compound, space group, system, functional, result, observed
chalcopyrite MgGeP2, -, +2.25% [100]/[001] shear strain, HSE, lowest optical phonon at the zone centre (negative if imaginary) 115.0 cm⁻¹, -
Al3InSe4, Pm-3m, "+1.6% uniaxial strain along [110], other dimensions held", GGA-PBEsol, lowest optical phonon at the zone centre (negative if imaginary) 54.06 cm⁻¹, -
Hf3TiRh2, P4mm, biaxially strained by -2.25% in the (001) plane, r²SCAN, lowest optical phonon at the zone centre (negative if imaginary) 66.78 cm⁻¹, -
Na2LiRhH6, P-3m1, -, AM05, lowest optical phonon at the zone centre (negative if imaginary) 129.8 cm⁻¹, -
MgHfSiO5, Cc, under 8 GPa pressure, r²SCAN, lowest optical phonon at the zone centre (negative if imaginary) 57.33 cm⁻¹; mean electronic relative permittivity 3.227; long-wavelength refractive index (mean over directions) 1.796, -
Y2AuCu3, P4mm, -, GGA-PBEsol, lowest optical phonon at the zone centre (negative if imaginary) 49.24 cm⁻¹; resistivity from phonons at 300 K (in the basal plane) 17.15 μΩ cm; resistivity from phonons at 300 K (along c) 28.51 μΩ cm; electron-phonon coupling constant λ 0.295; electrons' mean free path at 300 K 8.466 nm, -
Si7C, P-4m2, -2.4% biaxial strain in the (110) plane, r²SCAN, lowest optical phonon at the zone centre (negative if imaginary) 113.5 cm⁻¹; mean lattice thermal conductivity at 300 K 41.22 W/(m K); lattice thermal conductivity across the c axis at 300 K 44.10 W/(m K); lattice thermal conductivity along the c axis at 300 K 35.45 W/(m K); mean lattice thermal conductivity at 300 K with a single isotope of each element 42.45 W/(m K), -
wurtzite BeO, P63mc, -1% [1-100] uniaxial strain, GGA-PBEsol, lowest optical phonon at the zone centre (negative if imaginary) 321.3 cm⁻¹; mean electronic relative permittivity 3.129; long-wavelength refractive index (mean over directions) 1.769, "unstrained BeO (P63mc): electronic permittivity = 2.9 (from n squared); unstrained BeO (hexagonal, P63mc): refractive index = 1.72 (at 589 nm)"
CdAgZn, P-6m2, -, r²SCAN, lowest optical phonon at the zone centre (negative if imaginary) 13.53 cm⁻¹, -
CsZnTlH4, I4mm, -, GGA-PBEsol, lowest optical phonon at the zone centre (negative if imaginary) -387.0 cm⁻¹; mean electronic relative permittivity 7.041; long-wavelength refractive index (mean over directions) 2.654; birefringence (extraordinary less ordinary index) -0.532, -
MgPt2In, I4/mmm, -, LDA, lowest optical phonon at the zone centre (negative if imaginary) 85.00 cm⁻¹, -
NaBiF6, R-3, -, GGA-PBEsol, lowest optical phonon at the zone centre (negative if imaginary) 72.31 cm⁻¹, -
1T-TaSe2, -, -, rVV10, lowest optical phonon at the zone centre (negative if imaginary) 138.5 cm⁻¹, -
thortveitite (Sc2Si2O7), -, -, GGA-PBEsol, lowest optical phonon at the zone centre (negative if imaginary) 136.4 cm⁻¹; mean lattice thermal conductivity at 300 K 8.680 W/(m K); mean lattice thermal conductivity at 300 K with a single isotope of each element 8.692 W/(m K), "thermal conductivity = 9.3 W/(m K) (polycrystal, 295 K, steady-state thermoreflectance)"
Zr3S2Se4, R3, at 0.5 GPa, rVV10, lowest optical phonon at the zone centre (negative if imaginary) 61.18 cm⁻¹, -
Sr2AuBiO6, C2/m, +0.8% biaxial strain in the (010) plane, GGA-PBEsol, lowest optical phonon at the zone centre (negative if imaginary) 73.61 cm⁻¹; mean electronic relative permittivity 5.508; long-wavelength refractive index (mean over directions) 2.347, -